Computed values

PBEsol gives a two-dimensional crystal of BrC4I3Y4 (remark: doubtful: it includes the strain energy of another functional's geometry) an enthalpy of mixing from the two-dimensional end members YCBr and YCI of the same structure type of 1.342 meV/atom.
PBE predicts that neutral Ge_i in zincblende GeSi (32-atom cell) has a maximum atomic displacement in the host lattice of 0.095 Å.
AM05 gives neutral Zn_i in Mg2S3Zn (Immm, No. 71) (30-atom cell, from the pure elements) (remark: doubtful: it includes the strain energy of another functional's geometry) a formation energy of 1.92 eV.
PBEsol+D3 predicts that hexagonal La2O2S (11-20) (8.0 Å film) has a theoretical Eg of 2.47 eV.
PBE+D3(BJ) gives Se4TiZr (P2/m, No. 10) an average DOS within approximately ±0.2 eV of the Fermi level of 0.216 states/eV per atom.
In experiments on Cd0.5Zn0.5S0.5Se0.5 (wurtzite, P63mc), the band gap is 2.45 eV (film, 300 K, optical transmission). PBEsol gives CdSSeZn (010) (Pmc21, No. 26) (7.0 Å film) a theoretical Eg of 1.76 eV.
PBE gives GeSiTi2 (100) (C2/m, No. 12) (6.5 Å film) (remark: doubtful: it includes the strain energy of another functional's geometry) a surface energy γ of 0.98 J m⁻².
LDA gives neutral Vac_C (next to 6 Hf) in C4Hf3Ti (R-3m, No. 166) (32-atom cell) a mean radial displacement of the defect's first coordination shell (positive outward) of 0.064 Å and a maximum atomic displacement in the host lattice of 0.068 Å.
AM05 gives neutral Vac_N (next to 1 Al and 3 Ga) in Al2GaN3 (P63mc, No. 186) (48-atom cell, from the pure elements) (remark: doubtful: it includes the strain energy of another functional's geometry) a formation energy of 4.14 eV.
HSE06@PBE predicts that Se substituting for S (site 2 of 4) in ZrSnS4 (P-3m1) (1 in 24) has a theoretical largest energy gap near the Fermi level of 1.743 eV and a theoretical energy gap between occupied and unoccupied states of 1.743 eV.
PBEsol gives neutral Vac_Ni in L12 Fe3Ni (32-atom cell) a mean radial displacement of the defect's first coordination shell (positive outward) of -0.082 Å and a maximum atomic displacement in the host lattice of 0.082 Å.
PET-OMat-S (machine-learned potential) predicts that AsFe4S4Sb3 (P1, No. 1) has a polycrystalline transverse sound velocity of 3.572 km s⁻¹ and a Debye temperature from elastic wave velocities of 467.6 K.